{"formula": "Pb2CsF5", "sg": "#164", "xc": "HSE", "calculated least direct gap [eV]": 5.01}
{"formula": "Ti2Lu5LiO12", "sg": "#14", "case": "compare: mixture", "xc": "RPBE", "volume in RPBE [Å³ per atom]": 12.11, "formation energy in RPBE [eV per atom]": -3.063}
{"formula": "Sn2RhSr", "sg": "#63", "xc": "GGA-PBE", "net magnetic moment [μB per atom]": 0.00}
{"formula": "Ru8Sr3Ge8", "sg": "#21", "case": "no spin", "xc": "r²SCAN", "density [g/cm³]": 6.75, "cohesive energy [eV/atom]": 4.92, "states at Fermi level [per eV per atom]": 0.28}
{"formula": "ReBaO3", "sg": "#12", "xc": "r²SCAN", "net magnetic moment [μB per atom]": 0.00}
{"formula": "barium hydride nitride (Ba2NH)", "sg": "#166", "xc": "G0W0 from HSE06", "least direct gap by G0W0 from HSE06 [eV]": 2.68, "excess of the least direct gap over the band gap by G0W0 from HSE06 [eV]": 0.25}
{"formula": "Ta2LuKO7", "sg": "#119", "xc": "r2SCAN, on the structure from HSE06", "electronic permittivity in r2SCAN": 4.46}
{"formula": "V3Cr2O6", "sg": "#12", "xc": "r2SCAN+U", "volume [Å³ per atom]": 10.1}
{"formula": "Li2KRbO2", "sg": "#129", "xc": "r²SCAN", "calculated least direct gap [eV]": 2.76}
{"formula": "Hg4Sc3C", "sg": "#11", "xc": "r²SCAN", "volume [Å³ per atom]": 20.3}
{"formula": "Hf2CaSrO6", "sg": "#44", "xc": "PBE0", "formation energy [eV per atom]": -3.46}
{"formula": "K2Co(HPO3)2·2H2O", "sg": "#12", "xc": "r²SCAN", "density [g/cm³]": 2.52, "energy above competing phases [meV/atom]": 65, "cohesive energy [eV/atom]": 4.22}
{"formula": "Mn3Th2Ge2C2", "sg": "#139", "xc": "r²SCAN", "formation energy [eV per atom]": -0.44}
{"formula": "Pd3MgSrSi", "sg": "#187", "xc": "r²SCAN", "volume [Å³ per atom]": 18.6}
{"formula": "YAlTeO6", "sg": "P312", "xc": "HSE", "volume [Å³ per atom]": 11.8}
{"formula": "LiNiB", "sg": "P6222", "xc": "r²SCAN", "volume [Å³ per atom]": 9.7}
{"formula": "In2O(PO4)", "sg": "P-1", "xc": "r²SCAN", "volume [Å³ per atom]": 12.5, "experimental value": "volume = 12.28 Å³/atom (diffraction)"}
{"formula": "GdNiP", "sg": "P-6m2", "xc": "r²SCAN", "bulk modulus [GPa]": 128}
{"formula": "RhMnKS3", "sg": "#160", "xc": "r²SCAN", "density [g/cm³]": 4.01, "cohesive energy [eV/atom]": 4.06}
{"formula": "Al2Rh", "sg": "#139", "xc": "r²SCAN", "energy above competing phases [meV/atom]": 43, "states at Fermi level [per eV per atom]": 0.26}
{"formula": "SnHf2Se5", "sg": "#59", "xc": "r2SCAN+rVV10", "density [g/cm³]": 6.05, "energy above competing phases [meV/atom]": 84, "cohesive energy [eV/atom]": 4.99}
{"formula": "T-yttrium orthotantalate", "xc": "r2SCANh", "formation energy [eV per atom]": -3.57, "experimental value": "YTaO4 (M' monoclinic, P2/c): formation enthalpy = -2067 kJ/mol (powder, 298 K, oxide melt solution calorimetry with literature oxide enthalpies)"}
{"formula": "GeSbSe2I", "sg": "C2/m", "xc": "HSE", "calculated band gap [eV]": 0.83}
{"formula": "double perovskite SFWO", "xc": "r²SCAN", "net magnetic moment [μB per atom]": 0.40}